G0W0 with spin-orbit coupling gives Ge2TeSe (space group R-3m) a calculated band gap E_g of 0.42 eV.

r2SCAN gives the (0 1 1) surface of HfTi3O8 (space group P2/c) an ionization potential of 7.71 eV.

r2SCAN predicts that a neutral N vacancy in Sc6CN2 (space group C2/m) (N-rich) has an E_f of 4.95 eV.

HSE06 gives Mg5VO6 (space group C2/m) a V/N of 9.4 Å³/atom.

the study of adsorption in BEEF-vdW (on RPBE's structures) gives the (0 1 1) surface of NiPdSi2 (space group P21/m) a BEEF-vdW ensemble spread of the H* binding energy of 0.09 eV, a σ(E_ads) of CO from the BEEF-vdW ensemble of 0.11 eV and a standard deviation of E_ads(H) − E_ads(CO) over the BEEF-vdW ensemble of 0.10 eV.

r2SCAN predicts that the (0 1 0) surface of MgAgAl (space group Amm2) has a surface energy per unit area of 1.00 J m⁻².

HSE06 gives Ba3Sb2O6 (space group P-1) a calculated minimum direct band gap of 3.81 eV.

r2SCAN gives Cs6OBr4 (space group R-3c) a V/N of 43.5 Å³/atom.

r2SCAN predicts that β-AgVO3 (space group Cm) has a calculated band gap E_g of 1.74 eV.

r²SCAN+rVV10 predicts that SrInBi (space group Pnma) has an elongation of the equilibrium crystal habit of 1, a flatness of the Wulff polyhedron of 1.118, a Wulff area fraction of the main facet family of 39 %, an average surface energy γ_avg of the Wulff particle of 0.57 J m⁻², a formation energy ΔE_f for a 5 nm crystallite of -0.558 eV per atom and a Wadell sphericity of the Wulff polyhedron of 0.93.

r2SCAN gives Ce2Mg2Zn15 (space group R-3m) a highest magnetic moment on any atom of 0.96 μ_B, a saturation magnetisation μ_0M_s of 0.00 T, a magnitude of the spin polarization at the Fermi level of 0.00 % and an E(lowest non-FM order) − E(FM) of -15 meV per magnetic atom.

r2SCAN gives Ba2IrO5 (space group Pnma) a rigidity modulus of 48 GPa and a Young's modulus of 123 GPa.

r²SCAN+rVV10 gives Na3ZnF6 (space group P21/c) a ΔH_f of -2.61 eV per atom.

r²SCAN+rVV10 gives Cs2Na2Bi (space group R-3m) a theoretical density of 3.02 g/cm³, an E_hull (compound itself excluded from the hull) of 55 meV atom⁻¹, an E_coh of 1.64 eV per atom and a Fermi-level density of states of 0.32 per eV per atom.

Experimentally, Mn2As2O7 (C2/m) has a volume of 12.57 Å³/atom (295 K, diffraction). r²SCAN+U predicts that Mn2As2O7 (space group C2/m) has a V/N of 12.7 Å³/atom.

r2SCAN gives the (2 0 -1) surface of Zn16Si16Sb31As (space group C2) (remark: may be polar) a surface energy per unit area of 0.72 J m⁻².

r2SCAN predicts that the (0 0 1) surface of CuGa2AsTe2 (space group I-4m2) has an ionization potential of 4.66 eV.

the study of doping limits (r²SCAN, against HSE06's band edges) predicts that In2Ge2O7 (space group Fd-3m) has an n-type Fermi-level pinning position below the conduction band edge of -0.88 eV and a p-type pinning energy relative to the VBM of 1.54 eV.

r²SCAN+rVV10 predicts that MgGe2O5 (space group P-1) has a bulk modulus K of 164 GPa.

r²SCAN+rVV10 predicts that Sr2MgSb2 (space group Cmc21) has a calculated minimum direct band gap of 1.40 eV and a calculated E_g (with SOC) of 1.01 eV.

r²SCAN+rVV10 predicts that the (1 0 1) surface of Cs2TeO4 (space group Pnma) has a surface energy per unit area of 0.31 J m⁻².

r2SCAN gives LiLa2RuO6 (space group P21/c) a theoretical density of 6.51 g/cm³, an E_hull (compound itself excluded from the hull) of -50 meV atom⁻¹ and an E_coh of 5.99 eV per atom.

r2SCAN predicts that NbIrB3 (space group Cmcm) has a ΔH_f of -0.53 eV per atom.

r2SCAN gives the (110) surface of Mn2FeSi (space group F-43m) a r2SCAN E_ads(NH3, molecular) of -0.87 eV.

r²SCAN+rVV10 gives La3NI3 (space group P21/m) a ΔH_f of -1.58 eV per atom.

r2SCAN gives VIr2 (space group P4/mmm) a rigidity modulus of 188 GPa and a Young's modulus of 473 GPa.

When Ca3Al2O6 (Pm-3m) is measured, the volume is 13.43 Å³/atom (diffraction). r²SCAN+rVV10 predicts that Ca3Al2O6 (space group R-3) has a V/N of 13.6 Å³/atom.

r²SCAN+rVV10 gives Ga5P3Te3 (space group Pmm2) a rigidity modulus of 37 GPa and a Young's modulus of 93 GPa.

r2SCAN gives the (1 0 1) surface of Fe2NiB (space group I-4) a surface energy per unit area of 2.57 J m⁻².

r2SCAN gives the (102) surface of LiSrBi (space group Pnma) a surface energy per unit area of 0.62 J m⁻².

HSE06 gives BiGaTe (space group Pnma) a calculated minimum direct band gap of 1.04 eV and a calculated E_g (with SOC) of 0.39 eV.

TDDFT on the F centre (PBE0, in an embedded cluster) predicts that Ca5TeS4 (space group I4/mmm) has an average TD-DFT excitation energy of the F-center absorption band of 2.68 eV, a position of the lowest-energy component of the F-center band from time-dependent DFT of 2.45 eV and a F-center band splitting (TDDFT) of 0.35 eV.